{"formula": "cubic Cu₃AsSe₄", "sg": "P4̄3m", "experiment": "Cu3AsSe4 (I-42m): formation enthalpy -150 kJ/mol (at 298 K, by electromotive force measurements)", "xc": "AM05", "formation energy from the elements [eV/atom]": -0.11}
{"formula": "trigonal Ge₂BiInTe₅", "sg": "P3m1", "xc": "r2SCAN+rVV10", "DOS near EF (about ±0.4 eV) [states/eV per atom]": 0.275}
{"formula": "Cs2KMoF6", "sg": "Fm-3m", "case": "neutral Cs interstitial, 30-atom cell", "xc": "DFT-HSE06", "calculated largest spacing between adjacent energy levels near the Fermi level [eV]": 2.272, "calculated electronic gap between occupied and empty levels [eV]": 0.544, "total spin magnetic moment of the cell [Bohr magnetons]": 8, "largest single-site spin moment (m_max) [Bohr magnetons]": 1.967}
{"formula": "monoclinic Ni₃GeSi₂", "sg": "P2₁/m", "case": "neutral Ge antisite on the Ni site (next to 2 Ge, 4 Ni and 4 Si), cell size N_atoms = 24", "xc": "HISS", "DOS near EF (about ±0.4 eV) [states/eV per atom]": 0.240}
{"formula": "triclinic Hf₄S₃Se₃Te₂", "sg": "P1", "case": "neutral S vacancy (site 3 of 3), cell size N_atoms = 24", "xc": "rVV10", "remark": "doubtful: it relaxed to a cell whose proportions differ from the given one's by over 8%", "DOS near EF (about ±0.4 eV) [states/eV per atom]": 0.388}
{"formula": "BiSbTe₂Se", "case": "neutral Te antisite on the Se site (next to 3 Sb) in a sheet, cell size N_atoms = 20", "xc": "DFT-PBEsol", "remark": "doubtful", "CBM depth below vacuum [eV]": 4.45}
{"formula": "LiYB4H16", "sg": "P-42m", "case": "neutral H vacancy (site 1 of 3), 44-atom cell", "xc": "DSH", "calculated electronic gap between occupied and empty levels [eV]": 4.351, "total spin magnetic moment of the cell [Bohr magnetons]": 1, "largest single-site spin moment (m_max) [Bohr magnetons]": 0.309}
{"formula": "tetragonal SrNi₄P₂(001)", "sg": "P4₂/mnm", "case": "3.5-Å-thick slab", "xc": "r2SCAN+rVV10", "γ_surf [J m-2]": 1.39}